Computed values

Calculations on substitutional Bi on the P site in zinc-blende InP (F4̄3m) (neutral) with HSE06 (partly with r2SCAN force constants) + T-matrix and Boltzmann transport (remark: the same calculation in r2SCAN missed its lab check) yield a defect density threshold for 10% suppression of κ_ph at T = 300 K of 5.9e+17 cm^-3 and a defect density threshold for 50% suppression of κ_ph at T = 300 K of 2.6e+19 cm^-3.

With r2SCAN+rVV10, we obtain for the etch step NF3(g) → F (on 1 Ti) + F (on 2 Ti) + NF (on 1 O), which frees NOF (NF3 breaking its N-F bond) on bare anatase TiO2(101) (1.16 nm² cell) an atomic charge of the reacting Ti atom at the transition state from Bader analysis of 2.37 e, an atomic charge of the reacting O atom at the transition state from Bader analysis of -1.01 e, an atomic charge of the reacting N atom at the transition state from Bader analysis of 0.88 e and an atomic charge of the reacting F atom at the transition state from Bader analysis of -0.56 e.

With DD-PBE0, we obtain for an O vacancy in amorphous In-Ga-Zn oxide (In:Ga:Zn = 5:1:3) (168-atom sample no. 1) (remark: a learned potential made the glass; not checked against measurements; corrected for the glass's own relaxation) a defect level +2/0 below E_C (positive = below the CBM), with each charge state at its minimum-energy site of -0.12 eV.

Calculations on the etch step F(g) → F (on its neighbour Si), with the surface's Si-Si parted (the first reaction of F• near the Si-Si back bond of (*Si)2(*SiF)SiF) on Si(100)-(2×1), with one F on each dimer atom (1.18 nm² cell) with HSE06-D3(BJ)//r2SCAN+rVV10 with a ωB97M-V cluster correction (remark: not checked against measurements) yield a reaction energy relative to the separated reactants of -3.21 eV.

With r²SCAN, we obtain for a Ga atom (neighbours O at 1.84, 1.90 and 1.91 Å; nearest metal Ga at 2.82 Å; 1.92 Å from the defect) with the most spin in its sphere at an O vacancy holding one H (charge 0; as H on metal; the missing O was bonded to 3 Ga; nearest metals Ga at 1.7 Å, Ga at 1.9 Å, Ga at 2.2 Å, Zn at 3.1 Å and Ga at 3.1 Å) in amorphous Ga-Zn oxide (Ga:Zn = 2:1) (remark: a learned potential made the glass; this form is never the stable one in HSE06) a s-like net spin within the atom's PAW radius of 0.124 electrons, an α minus β p-electron population in the atom's PAW sphere of 0.105 electrons and a l = 2 spin population in the atom's PAW augmentation sphere of 0.006 electrons.

With r2SCAN ΔSCF on r2SCAN+rVV10 geometries, we obtain for a Hf atom (in C9H24HfN3; bonded to 3 N, and to 2 O of the surface) of the adsorbed product of the step O-H* + Hf(NEtMe)4 → O-Hf(NEtMe)3* + HNEtMe on hydroxylated monoclinic HfO2(-111), with 2.3 terminal OH and 2.3 bridging OH per nm² (coverage 0.76 per nm²) (remark: not checked against measurements; the product may have lower forms; less sure for a transition metal in a compound) a hafnium 4f7/2 photoemission binding-energy shift ΔE_b, referenced to Hf bound to 4 N in tetrakis(ethylmethylamino)hafnium gas of 0.49 eV, an initial-state part of the Hf 4f7/2 shift (relative to Hf bonded to 4 N in gaseous Hf(NEtMe)4) of 1.34 eV and a final-state (screening) part of the Hf 4f7/2 shift (relative to Hf bonded to 4 N in gaseous Hf(NEtMe)4) of -0.85 eV.

With one-shot HSE06 on r2SCAN+rVV10 orbitals and geometries, we obtain for a free-standing ZrO₂ slab (parent phase: polar orthorhombic Pca21, orientation: (001), cation layers: 2) (polar axis c, with 2 × (O replaced by 2 F) on each face per 27 Å² cell, faces named by its polarization as cut) (remark: not checked against measurements) a parent bulk phase energy with the monoclinic (P21/c) bulk set to zero of 62.4 meV per cation.

Calculations on CHC(ads) → C2(ads) + H(ads) on the Cu(111) surface with rev-vdW-DF2 yield a transition-state C–H bond length for the bond being broken of 1.54 Å, an imaginary frequency of the transition state (magnitude, rigid slab) of 1002 cm⁻¹, a net Bader charge on the adsorbate in the activated complex of -0.93 e and a ΔE_ZPE‡ for the forward reaction of -0.16 eV.

Calculations on free-standing 1T-HfSe₂ monolayer with S at the Se site with r2SCAN+rVV10 (remark: not checked against measurements) yield a formation energy when neutral (from α-S and solid Se) of -0.41 eV.

With PBE0-D3(BJ)/SMD//B3LYP-D4, we obtain for the wet-etch step in which aqueous H₃O⁺ breaks the Si-F bond of SiH₂(SiH₃)-F (a model cluster for silicon previously etched with a halogen) by acid hydrolysis (3 further explicit waters, etchant at 1 mol/L, associative path) (remark: this method missed its lab check; no saddle was found, so a constrained structure stands in for it; probably too high, as the hydronium must stay beside the bond) an activation free energy from the separated reactants to the first transition state (Si–O bond formation) at 25 °C of 55.8 kJ/mol.

With r2SCAN+rVV10//rev-vdW-DF2, we obtain for CH₃C(CH₃)C(CH₃)CH₃(a) → CH₃C(CH₂)C(CH₃)CH₃(a) + H(a) on the Al-terminated (100) face of RuAl (remark: not checked against measurements) a reaction energy with each species adsorbed separately of -0.37 eV.

Calculations on the gas-phase dissociative electron attachment e⁻ + GeCl2(NH2) → GeCl2 + NH2⁻ with PBE0-D3(BJ)//ωB97X-D3(BJ) (remark: not checked against measurements) yield an E_th (thermochemical, 0 K) of 1.12 eV.

With RPBE//rev-vdW-DF2, we obtain for Ta(CO)3 adsorbed on N-terminated ε-TaN(10-11) (remark: the same calculation in rev-vdW-DF2 missed its lab check) an energy of formation from Ta(s), CH₄(g), H₂O(g) and H₂(g) of 3.88 eV.

Calculations on an isolated system of one neutral beryllium atom and one neutral cesium atom (lowest electronic state found, positive if the Cs end is positive) with scalar-relativistic r2SCAN yield a net electric dipole at a pair distance of 1.5 Å of 4.93 D, a net electric dipole at a pair distance of 1.6 Å of 5.35 D, a net electric dipole at a pair distance of 1.8 Å of 5.95 D, a net electric dipole at a pair distance of 2 Å of 6.29 D, a net electric dipole at a pair distance of 2.2 Å of 7.25 D and a net electric dipole at a pair distance of 2.4 Å of 7.36 D.

Experiment gives NiZn (P4/mmm) a volume of 12.19 Å³/atom (diffraction). Calculations on β1-NiZn (P4/mmm) with rev-vdW-DF2 yield a V/N of 11.9 Å^3/atom.

With DD-PBE0 on HSE06 geometries, we obtain for a pair made of a Hf-site vacancy and a H interstitial in zircon-type HfSiO₄ (charge 0, spin 1/2, about C1 symmetry, nucleus: Hf with 8 O at 2.11 to 2.26 Å, 4.59 Å from the atom with the most spin) (remark: this charge is never the stable one; the isotropic part lacks core polarization) a Hf-177 isotropic HFCC of -1.41 MHz and a dipolar ¹⁷⁷Hf hyperfine coupling constant T (A∥ = a_iso + 2T) of -0.06 MHz.

Calculations on a rearranged model of amorphous Al₂O₃ with OH termination in which chlorine replaces 5.4 OH groups per square nanometer (1.11 nm² cell) with r2SCAN+rVV10 (remark: a rebuilt layer, which a real surface needn't reach; from a provisional projection; one patch of a glass that a learned potential made) yield an ICOHP(Cl-Al), mean for added Cl bonded to 1 Al of -7.32 eV and a mean Cl-Al bond order (ICOBI) for added Cl bonded to 1 Al of 0.86.

Calculations on the reaction O-H* + Ti(NMe2)4 → O-Ti(NMe2)3* + HNMe2 (Ti(NMe2)4 = tetrakis(dimethylamido)titanium) on a-SiO₂ (4.1 OH/nm²) (1.45 nm² cell, gas at 10 Pa) with transition-state theory on ωB97M-V//r2SCAN+rVV10 (remark: r2SCAN+rVV10 missed its lab check on sticking probabilities; a higher saddle may lie on the way; an unconfirmed saddle; one patch of a glass that a learned potential made; the saddle may be that of another motion; the slab has a lower form; with estimated vibrations) yield a log k (base 10, k in s⁻¹) for the surface reaction from the adsorbed state at 250 °C of 10.8, a log10 of the reverse rate constant in s⁻¹ at 250 °C of 9.7 and a log10 of the reactive sticking coefficient at 250 °C of 0.0.

Calculations on tetragonal CsRu₂As₂ (I4/mmm) (r2SCAN structure) with HSE06 + Boltzmann transport with a constant relaxation time (remark: the same calculation in r2SCAN missed its lab check on Hall coefficients for a constant mean free path; so anisotropic that a polycrystal's value can lie far from the mean) yield an ordinary Hall effect (OHE) coefficient in a weak a-axis magnetic field at 295 K (negative for electrons) of 3.64 ×10⁻¹⁰ m³/C, a normal Hall coefficient at 295 K in a weak magnetic field parallel to c (negative for n-type conduction) of 6.79 ×10⁻¹⁰ m³/C and an ordinary Hall effect (OHE) coefficient averaged over orientations at 295 K (weak field, negative for electrons) of 4.69 ×10⁻¹⁰ m³/C.

Calculations on the gas-phase dissociative ionization e⁻ + BCl2(OEt) → BCl2 + OEt⁺ (rearranged) + 2 e⁻ with PBE0-D3(BJ)//ωB97X-D3(BJ) (remark: not checked against measurements) yield an E_th (thermochemical, 0 K) of 11.97 eV.

With B3LYP-D4/C-PCM with 12 explicit outer waters, we obtain for the aqueous C₆H₈N₃O₂⁻ ion (singlet, protonated at ring N; ligand, in any protonation state: L-histidinate) an avg. no. of H-bonds donated to outer H₂O of 1 and an average hydrogen-bond number ⟨N_HB⟩ (donor: outer waters, acceptor: solute) of 7.3.

With HSE06 (partly with r2SCAN force constants) + T-matrix and Boltzmann transport, we obtain for substitutional Gd on the Ga site in wurtzite GaN (P6₃mc) (neutral, 1e20 defects/cm³) (remark: the same calculation in r2SCAN missed its lab check; from a small supercell, whose images affect the defect strongly) an average inverse phonon lifetime due to defects at 1 THz of 0.31 ns⁻¹, an average inverse phonon lifetime due to defects at 1.5 THz of 2.3 ns⁻¹, an average inverse phonon lifetime due to defects at 2 THz of 17 ns⁻¹, an average inverse phonon lifetime due to defects at 3 THz of 230 ns⁻¹, an average inverse phonon lifetime due to defects at 4 THz of 63 ns⁻¹ and an average inverse phonon lifetime due to defects at 6 THz of 41 ns⁻¹.

Calculations on the reaction H(g) → H(surface) on initially bare NiSi(010), in the setting Pnma, whose b is the shortest axis, after adsorbing 10.6 H per nm² (1.13 nm² cell) with r2SCAN+rVV10 (remark: not checked against measurements; a rebuilt layer, which a real surface needn't reach; the starting surface has a lower form) yield a cumulative average reaction energy up to this coverage, starting from zero of -2.79 eV.

Calculations on the gas-phase dissociative ionization e⁻ + HiPr-amd → (CH3)2CHNHC(CH3)NC(CH3)2⁺ + H + 2 e⁻ (parent molecule: N,N'-diisopropylacetamidine) with r2SCAN-D4//ωB97X-D3(BJ) yield an E_th (thermochemical, 0 K) of 8.32 eV.

With scalar-relativistic r2SCAN, we obtain for an isolated system of one neutral silicon atom and one neutral phosphorus atom (lowest electronic state found) a highest occupied molecular orbital (HOMO) energy at r = 1.5 Å of -6.40 eV, a highest occupied molecular orbital (HOMO) energy at r = 1.6 Å of -6.70 eV and a highest occupied molecular orbital (HOMO) energy at r = 1.8 Å of -6.63 eV.

With r2SCAN+rVV10, we obtain for the Al(111) surface carrying 4.8 adsorbed bromine atoms per nm², with no termination before adsorption (0.83 nm² cell) (remark: a rebuilt layer, which a real surface needn't reach; this method missed its lab check on level shifts) a work function of 5.09 eV and a change in work function from the unmodified surface of 0.90 eV.

Calculations on monoclinic β-Ga₂O₃ (C2/m) with 8.33% of the Ga atoms replaced by Ge (3.2×10²¹ cm⁻³) (periodic array of neutral dopants, site beside 4 O, at the undoped r2SCAN lattice, site symmetry m) with r²SCAN (remark: not checked against measurements; another form is close in energy, and other methods may prefer it) yield a lattice strain along a if the cell were freed of 0.700 %, a lattice strain along b if the cell were freed of 0.169 %, a lattice strain normal to a and b if the cell were freed of 0.659 %, a ratio of linear lattice strain to dopant concentration, ε/N of 1.60 Å3 and a calculated lattice-strain contribution to the doping-induced band gap change of -0.126 eV.

With DD-PBE0 on r2SCAN+rVV10 geometries, we obtain for rutile TiO2 with 2 Al for Ti and 1 O vacancy in 16 formula units (lowest arrangement found, (110) film clamped to the lattice of SnO2, space group P1) (remark: not checked against measurements; the rutile cell can't hold a distortion that may lower it; for one orientation of the dopants) a calculated bandgap of 3.64 eV.

Calculations on an O atom (bonded to 2 Ga and 1 Zn; 3.25 Å from the defect) at an O vacancy (charge 0; the missing O was bonded to 3 Ga; nearest metals Ga at 1.4 Å, Ga at 1.7 Å, Ga at 2.1 Å, Ga at 3.5 Å and Ga at 3.5 Å) in amorphous phase of In-Ga-Zn-O with 1:3:2 cation stoichiometry with r²SCAN (remark: not checked against measurements; a learned potential made the glass; with the core hole its sign may differ) yield an initial-state O 1s core-level binding energy shift relative to the O average in the defect-free film of 0.31 eV and an initial-state O 1s core-level binding energy shift relative to the same atom in the defect-free structure of 0.05 eV.

With r2SCAN+rVV10//rev-vdW-DF2, we obtain for the reaction of adsorbed Al(CH₃)₂ with adsorbed MoOF₄ to form adsorbed Al(CH₃)₂F and MoOF₃ on Mo(110) (remark: this method puts whole depositions too far uphill; a pose with a barely broken bond is lower) a reaction energy with each species adsorbed separately of -0.94 eV.

With r2SCAN+rVV10//rev-vdW-DF2, we obtain for the reaction Nb(N(CH3)2)* → Nb(CH3NCH2)* + H* on Si-terminated NbSi2(10-12) (remark: this method puts whole depositions too far uphill) a reaction energy with each species adsorbed separately of 0.16 eV.

With harmonic transition-state theory on RPBE//rev-vdW-DF2, we obtain for the reaction Ru(C2H5)Cp(CO)2* + O* → Ru(C2H5)Cp(CO)* + CO2* on Ru(0001) (remark: the saddle is only one stage's, and another may be higher; DFT didn't follow the whole path) a log10 of the forward rate constant in s⁻¹ at 200 °C, per site at unit coverages of -4.8, a log10 of the forward rate constant in s⁻¹ at 300 °C, per site at unit coverages of -1.8, a log10 of the forward rate constant in s⁻¹ at 400 °C, per site at unit coverages of 0.4 and a common logarithm of the rate constant of the back reaction in s⁻¹ per site, at 300 °C and unit coverages of 4.4.